Computed values

CuCdScS3 in R3m, no. 160 by r2SCAN → optical dielectric constant calculated with r2SCAN 7.78
KTmZrSe4 in P2/c, no. 13 by r2SCAN → optical dielectric constant calculated with r2SCAN 5.95
Li3Sb2(PO4)3 in P21/c, no. 14 by r2SCAN → optical dielectric constant calculated with r2SCAN 3.02
LiBO2 in I-42d by r2SCAN → optical dielectric constant calculated with r2SCAN 2.81
Mg2SbN3 in C2/m, no. 12 by r2SCAN → optical dielectric constant calculated with r2SCAN 5.69
La2AgPO2 in C2/m, no. 12 by r2SCAN → optical dielectric constant calculated with r2SCAN 6.85
Li12Cu10Te11 in C2, no. 5 by r2SCAN → optical dielectric constant calculated with r2SCAN 9.08
AgMgGaSe3 in Cm by r2SCAN → optical dielectric constant calculated with r2SCAN 6.31
ZnBeTe2 in P-4m2, no. 115 by r2SCAN → optical dielectric constant calculated with r2SCAN 7.35
ScInF4 in Cmcm by r2SCAN → optical dielectric constant calculated with r2SCAN 2.99
LaTaO4 in Pna21, no. 33 by r2SCAN → optical dielectric constant calculated with r2SCAN 4.71; vs experiment: LaTaO4 (monoclinic P21/c): electronic permittivity 4.63 (ceramic, 300 K, infrared reflectivity fit)
SiSe2 in P21/c by r2SCAN → optical dielectric constant calculated with r2SCAN 5.27
ZnSiN2 in Pmc21, no. 26 by r2SCAN → optical dielectric constant calculated with r2SCAN 4.82
ordered BeSn0.5Si0.5As2 in I-4, no. 82 by r2SCAN → optical dielectric constant calculated with r2SCAN 10.59
OsZnSi in Fdd2, no. 43 by r2SCAN → optical dielectric constant calculated with r2SCAN 21.64
TlInS2-II by r2SCAN → optical dielectric constant calculated with r2SCAN 8.88; vs experiment: TlInS2 (C2/c): electronic permittivity 6.55 (in the basal plane, 300 K, Wemple-DiDomenico fit to the visible and near-infrared index)
ZnS in R3m, no. 160 by r2SCAN → optical dielectric constant calculated with r2SCAN 5.43; vs experiment: ZnS (zincblende, F-43m): electronic permittivity 5.105 (polycrystal, CVD multispectral grade, high-frequency limit)
LiZnI3 in P1, no. 1 by r2SCAN → optical dielectric constant calculated with r2SCAN 3.78
Ga2S3 in C2221, no. 20 by r2SCAN → optical dielectric constant calculated with r2SCAN 5.77; vs experiment: Ga2S3 (γ, F-43m): electronic permittivity 5.8 (298 K, infrared reflectivity)
Be2GaPN4 in I-4, no. 82 by r2SCAN → optical dielectric constant calculated with r2SCAN 4.57
orthorhombic Ba2SiO4 in Pnma, no. 62 by r2SCAN → optical dielectric constant calculated with r2SCAN 3.34
chalcopyrite AgGaSe2 in I-42d, no. 122 by r2SCAN → optical dielectric constant calculated with r2SCAN 7.76; vs experiment: electronic permittivity 6.8 (298 K)
InSnBr4 in C2/m by r2SCAN → optical dielectric constant calculated with r2SCAN 4.26
NaLaTi2O6 in Pmn21, no. 31 by r2SCAN → optical dielectric constant calculated with r2SCAN 5.75
Zr3O3N2 in Cmcm, no. 63 by r2SCAN → optical dielectric constant calculated with r2SCAN 5.36
HfSn3O8 in Pmmm, no. 47 by r2SCAN → optical dielectric constant calculated with r2SCAN 4.17
Li2Ag8Be5Ge4SiS20 in I-4, no. 82 by r2SCAN → optical dielectric constant calculated with r2SCAN 5.91
LiSn2F9 in P-3c1, no. 165 by r2SCAN → optical dielectric constant calculated with r2SCAN 2.19
Ba2ZrNbO6 in R-3m, no. 166 by r2SCAN → optical dielectric constant calculated with r2SCAN 9.17
Ge2Si17 in R3, no. 146 by r2SCAN → optical dielectric constant calculated with r2SCAN 11.98
RbCu2PaS4 in C2/m, no. 12 by r2SCAN → optical dielectric constant calculated with r2SCAN 6.29
C2F4 in P21/c, no. 14 by r2SCAN → optical dielectric constant calculated with r2SCAN 1.93